Compound & Space group & Case & lab value & Functional & Remark & Result \\
\hline
ScZnAl2 & P4/mmm & - & - & r2SCAN & - & compression modulus 91 GPa \\
Al3Cu2Sr & Cmcm & - & - & RPBE & −1.63 eV on another face & RPBE E_ad(OH) -1.86 eV \\
Ga2PdY & Cmcm & - & - & r2SCAN & - & crystal density 7.58 g/cm3; energy relative to the most stable decomposition products -23 meV atom⁻¹; atomisation energy per atom 4.33 eV/atom; electronic density of states at the Fermi level N(E_F) 0.37 per eV per atom \\
AgErO8W2 & C2/m & - & - & r2SCAN & 4f moments left out & magnetization M 0.00 μ_B/atom \\
AuNa2 & I4/mcm & - & - & r2SCAN & - & G-modulus 12 GPa; Young's modulus 32 GPa \\
Ta2VC3 & C2/m & - & - & PBEsol & - & ΔH_f -0.59 eV/atom \\
P4V & C2/c & Cl_i & - & r2SCAN & - & volume change on inserting one Cl atom 32.2 Å^3; change in total magnetic moment of the cell on adding one Cl atom 1 μ_B \\
AgCdCuGeSe4 & I-4 & - & - & r2SCAN & - & clamped-ion permittivity ε_∞ computed with the r2SCAN functional 11.52 \\
Th2NiSi3 & Fmmm & - & - & r2SCAN & - & compression modulus 131 GPa \\
(1 0 3)-oriented CaO2Y2 surface & I4/mmm & - & - & r2SCAN+rVV10 & - & E_vac − E_F 2.99 eV \\
Cu3Au4 & I4/mmm & - & - & r2SCAN & - & crystal density 15.52 g/cm3; energy relative to the most stable decomposition products 22 meV atom⁻¹; atomisation energy per atom 3.65 eV/atom; electronic density of states at the Fermi level N(E_F) 0.28 per eV per atom \\
BiS2 & C2/m & - & band gap 1.1 eV (monoclinic high-pressure phase, powder, UV-Vis-NIR spectroscopy) & HSE06 & - & calculated energy gap 1.65 eV \\
(1 1 1)-oriented C3S2 surface & Cmce & - & - & r2SCAN+rVV10 & - & γ_surf 0.11 J/m^2 \\
Co9Ge4B2 & I-42m & (110) surface & - & r2SCAN & - & ΔE_O* (r2SCAN) -0.24 eV; ΔE_N* (r2SCAN) -0.34 eV; difference in adsorption energies (N minus O) at the r²SCAN level -0.101 eV \\
(1 0 0)-oriented monoclinic Ga2O3 surface & - & - & electron affinity 4 eV (single crystal, (100) face, photoemission spectroscopy) & r2SCAN+rVV10 & - & ionisation potential from a semi-local functional 7.32 eV; semilocal EA 4.27 eV \\
Cr2Ru & Fd-3m & - & - & r2SCAN & the magnetic order is undecided & maximum magnetic moment on an individual atom 0.20 μ_B; μ_0M 0.00 T; magnitude of the spin polarisation of the Fermi-level density of states 0.00 %; ferromagnetic stabilization energy relative to the lowest competing magnetic order 0.0 meV per magnetic atom \\
Ti3MoIr2 & P-3m1 & - & - & r2SCAN & - & crystal density 11.57 g/cm3; energy relative to the most stable decomposition products -57 meV atom⁻¹; atomisation energy per atom 6.51 eV/atom; electronic density of states at the Fermi level N(E_F) 0.19 per eV per atom \\
Nb2O7Sn2 & C2/m & - & - & a learned potential, harmonic, on a structure that the potential relaxed and DFT didn't & - & frequency of the softest zone-centre optic mode with a machine-learning interatomic potential (negative when imaginary) 55 cm⁻¹; highest zone-centre mode wavenumber from an ML force field neglecting LO/TO splitting 834 cm⁻¹; phonon ω_min over cell-doubling q (ML potential, < 0 if imaginary) 16 cm⁻¹; largest imaginary phonon frequency from a machine-learning potential (given as negative, 0 if none) 0 cm⁻¹; highest phonon frequency from a machine-learned interatomic potential 881 cm⁻¹; MLIP-predicted mean phonon wavenumber 320 cm⁻¹ \\
Al13Rh4 & C2/m & - & - & r2SCAN & - & compression modulus 135 GPa \\
Ca2PbPt2 & Fdd2 & - & - & r2SCAN & - & compression modulus 70 GPa \\
Sn15Te16Ti & Im-3m & - & - & r2SCAN+rVV10 & - & crystal density 6.41 g/cm3; energy relative to the most stable decomposition products 32 meV atom⁻¹; atomisation energy per atom 3.32 eV/atom; electronic density of states at the Fermi level N(E_F) 0.01 per eV per atom \\
Al6BC18Ti24 & P-62m & ISPIN = 1 & - & r2SCAN & - & atomic volume 11.9 Å3/atom \\
Au2S2SiTe & Fmmm & - & - & r2SCAN+rVV10 & - & calculated E_g^dir 1.13 eV \\
K6O5Pb2 & P-1 & - & - & r2SCAN & - & crystal density 4.10 g/cm3; energy relative to the most stable decomposition products -10 meV atom⁻¹; atomisation energy per atom 3.30 eV/atom \\
Ca2Rh2Sb & C2/c & - & - & r2SCAN & - & ΔH_f -0.77 eV/atom \\
half-Heusler GaLiSn & - & - & - & r2SCAN+rVV10 & - & G-modulus 39 GPa; Young's modulus 93 GPa \\
monoclinic CoGe & - & - & density 8.24 g/cm³ (Ni3Sn4 type, pycnometric) & r2SCAN & - & crystal density 8.43 g/cm3; energy relative to the most stable decomposition products 58 meV atom⁻¹; atomisation energy per atom 4.35 eV/atom; electronic density of states at the Fermi level N(E_F) 0.48 per eV per atom \\
(2 0 -1)-oriented ordered CuGaTe0.5Se1.5 surface & C2 & - & - & r2SCAN+rVV10 & - & γ_surf 0.57 J/m^2 \\
Au3BaSi2 & C2/m & - & - & r2SCAN & - & magnetization M 0.00 μ_B/atom \\
Ge16MoO48Sn7 & P1 & - & - & r2SCAN & - & atomic volume 13.3 Å3/atom \\
NaZn4As3 & R-3m & (10-14) surface & - & RPBE & relaxed again to a volume 8% larger than its try's & RPBE-calculated hydrogen adsorption energy ΔE_H* 0.64 eV \\
Ag15Al16CuS24Se8 & P1 & - & - & r2SCANh & - & magnetization M 0.00 μ_B/atom \\